Computed values

We ran MACE-MPA-0 (machine-learned potential) on Rb6O2ClBr in Cmmm and found that its V/N is 33.3 A^3/atom.

When FeAlGe in Pnma is calculated with r2SCAN, the V/N is 13.1 A^3/atom.

We ran HSE06 on FeRbO6I in P312 (at 5 GPa) and found that its highest spin moment of any atom is 1.933 Bohr magnetons.

We ran LAK on PbGe2SSe2 in Imm2 and found that its V/N is 27.6 A^3/atom.

We ran PBEsol on alpha-Zn3P2 in P42/nmc (+2.4% uniaxial strain along [001]) and found that its V/N is 18.0 A^3/atom. In experiments on unstrained Zn3P2 (P42/nmc), the volume is 18.59 Å³/atom (diffraction).

When Ag4In4Se5S3 in P1 (+1% biaxial strain in the (001) plane) is calculated with sX-LDA, the calculated smallest valence-to-conduction band gap at the same k-point is 1.146 eV.

When TiSiC2 in P63mc (on the lattice of HfSiC2) is calculated with PBEsol, the average electron effective mass is 0.79 m_e.

When Co5B2 in C2/c is calculated with r2SCAN (remark: doubtful; without LO-TO splitting), the highest phonon wavenumber at q = 0 (without LO–TO splitting) is 628 cm^-1.

We ran vdW-DF-C09 on LaTi2FeO6 in R3 (remark: doubtful: it includes the strain energy of another functional's geometry) and found that its formation energy from the elements is -2.96 eV per atom.

When NbHf2Se2Te4 in P3m1 (+4.5% biaxial strain in the (0001) plane, other dimensions held) is calculated with TASK, the density of states N(E) averaged over approximately E_F ± 0.2 eV is 0.294 states/eV per atom.

We ran HSE06+BSE on NiKO6I in P312 (+2.4% uniaxial strain along [0001]) and found that its optical transition energy (median) is 4.758 eV.

When InSc6YN8 in C2/m (+2% biaxial strain in the (001) plane) is calculated with r2SCAN, the V/N is 12.4 A^3/atom.

We ran r2SCAN+D3(BJ) on C12H8AgN5Se3 in C2 (remark: doubtful) and found that its average electron effective mass is 0.73 m_e.

We ran r2SCAN on InTi2N MAX phase and found that its density of states N(E) averaged over approximately E_F ± 0.2 eV is 0.536 states/eV per atom.

We ran PBEsol on FeRh4AuGa2 in P4/mmm and found that its formation energy from the elements is -0.32 eV per atom.

We ran PET-MAD-S 1.6 (machine-learned potential) on KFr3BrCl3 in Amm2 and found that its formation energy from the elements is -2.08 eV per atom.

When InYAl in P-62m is calculated with PET-MAD-S 1.6 (machine-learned potential), the V/N is 23.3 A^3/atom.

When Hg3ZnBeTe5 in Pm (-1% biaxial strain in the (001) plane) is calculated with HSE06, the a-axis lattice constant is 7.639 Å, the length of lattice vector b is 4.405 Å, the cell parameter along the c axis is 18.58 Å, the crystallographic density D_x is 7.051 g/cm³, the average nearest-neighbor distance ⟨d_NN⟩ is 2.650 Å and the shortest bond length from Hg to its first coordination sphere is 2.785 Å.

We ran r2SCAN-L on HgAu2SiSSe3 in Cm (remark: doubtful: it includes the strain energy of another functional's geometry) and found that its formation energy from the elements is -0.17 eV per atom.

We ran LDA on CdLiRb2F6 in Fm-3m and found that its formation energy from the elements is -2.55 eV per atom.

When BiCoLa2Ca in Imma (-1% biaxial strain in the (001) plane) is calculated with r2SCAN, the maximum first-shell bond length around bismuth is 3.831 Å and the out-of-plane strain normal to (001) is 0.655 %.

When ZnNi2Sc2 in Immm (at 4 GPa) is calculated with PBEsol, the density of states N(E) averaged over approximately E_F ± 0.2 eV is 0.618 states/eV per atom.

When L10 FePt in P4/mmm (at 8 GPa) is calculated with OFR2, the calculated E_gap is 0.00 eV.

We ran r2SCAN+D4 on 2H-CuAlO2 in P63/mmc (+1.5% biaxial strain in the (10-10) plane) and found that its average electron effective mass is 0.68 m_e.